Calculated properties

mTASK predicts that C3H9In in P42/n has a theoretical minimum direct band gap of 5.866 eV.

PBEsol gives Mg3Cd3S4Se2 in P3m1 ((0001) biaxial strain, ε = -3%) an electron effective mass m* of 0.17 mₑ.

PBEsol+DMFT predicts that FeNi3S4 in P-43m ((001) biaxial strain, ε = +3%) has a largest persistent d-electron local moment in the paramagnet of 0.688 μB, a maximum short-time (τ = 0) d-shell moment of 1.916 μB and a quasiparticle mass renormalization of 1.617.

HSE06 gives NpPt2Ge2 in I4/mmm (remark: not the ground state; doubtful: it relaxed to a cell whose proportions differ from the given one's by over 8%) a mean density of states in a window of roughly ±0.2 eV centred on E_F of 0.482 states/eV per atom, a spin polarization near the Fermi level of -7.16 % and a largest local spin magnetic moment μ_spin of 3.933 μB.

r²SCAN+D3(BJ) predicts that germanium(IV) sulfide in P42/nmc has a volume per atom of 22.2 Å³/atom. Experiment gives GeS2 (I-42d) a volume of 22.88 Å³/atom (diffraction).

PET-OMat-S (machine-learned potential) gives Pt5ZnAl2 in Cmmm (remark: without LO-TO splitting) a top zone-centre optical mode of 246 cm^-1.

HSE06+D3(BJ) gives Sb2AsSe2 in C2/m a theoretical E_gap of 0.28 eV.

HSE12 predicts that Fe2Pt5Zn in I4/mmm (ferromagnetic (110) planes stacked antiferromagnetically) has a mean density of states in a window of roughly ±0.4 eV centred on E_F of 0.361 states/eV per atom and a largest local spin magnetic moment μ_spin of 3.805 μB.